{"formula": "Ta7PtB8", "sg": "Pmmn", "case": "compare: mixture", "xc": "LDA", "LDA-calculated energy gap [eV]": 0.00}
{"formula": "hexagonal Au", "sg": "P63/mmc, hexagonal", "case": "compare: elements", "experiment": "Au (Fm-3m): band gap = 0 eV (a metal, no gap)", "xc": "LDA", "LDA-calculated energy gap [eV]": 0.00}